First-principles data

PBEsol gives tetragonal Ba<sub>3</sub>Ti<sub>2</sub>S<sub>6</sub> (I4/mmm) (+0.5% (001) biaxial strain) a strain normal to the (001) plane of -0.300 %.
r2SCAN+SOC predicts that orthorhombic TaTiSi (Fmmm) has a calculated band gap of 0.00 eV.
HSE06 gives orthorhombic BaYCuSe<sub>3</sub> (Cmcm) an energy of formation of -1.84 eV per atom.
In experiments on unstrained Cu3PSe4 (Pmn21), the volume is 20.39 Å³/atom (diffraction). r2SCAN gives cubic copper selenophosphate (P-43m) (+0.5% (001) biaxial strain) a volume of 20.6 Å³ per atom.